Calculated properties

We ran HSE06 hybrid DFT on Pr3SbO7 in No. 63 (remark: 4f levels left out) and found that its computed smallest direct gap is 4.82 eV and its computed electronic band gap Eg with SOC included is 4.54 eV.
We ran HSE06 hybrid DFT on Li2CdSnS4 in No. 31 and found that its computed smallest direct gap is 3.09 eV. In experiments on Li2CdSnS4 (Pmn21), the band gap is 3.26 eV (powder, diffuse reflectance).
We ran HSE06 hybrid DFT on Ag3BiSe4 in P2/c and found that its computed smallest direct gap is 0.71 eV and its computed electronic band gap Eg with SOC included is 0.00 eV.
We ran HSE06 hybrid DFT on Y2ScN3 in No. 164 and found that its computed smallest direct gap is 1.64 eV.
We ran HSE06 hybrid DFT on SrCaF4 in No. 123 and found that its computed smallest direct gap is 9.16 eV.
When Li2SiO3 in No. 36 is calculated with HSE06 hybrid DFT, the computed smallest direct gap is 7.56 eV.
We ran HSE06 hybrid DFT on Bi2GeSe4 in No. 166 and found that its computed smallest direct gap is 0.90 eV and its computed electronic band gap Eg with SOC included is 0.38 eV.
We ran HSE06 hybrid DFT on GaAl3O6 in No. 148 and found that its computed smallest direct gap is 6.94 eV. As measured, GaAl3O6 (alloy, R-3c) has a band gap of 7.88 eV (film, XPS energy-loss onset).
We ran HSE06 hybrid DFT on SrMg3SiN4 in I41/a and found that its computed smallest direct gap is 4.11 eV.
When Cu2GaAlS4 in No. 82 is calculated with HSE06 hybrid DFT, the computed smallest direct gap is 2.61 eV and the computed electronic band gap Eg with SOC included is 2.60 eV.
When cubic N2O4 in No. 204 is calculated with HSE06 hybrid DFT, the computed smallest direct gap is 4.41 eV.
We ran HSE06 hybrid DFT on Al2SnO5 in Cmcm and found that its computed smallest direct gap is 5.31 eV, its theoretical density is 4.81 g cm⁻³ and its energy relative to the most stable decomposition products is 86 meV/atom.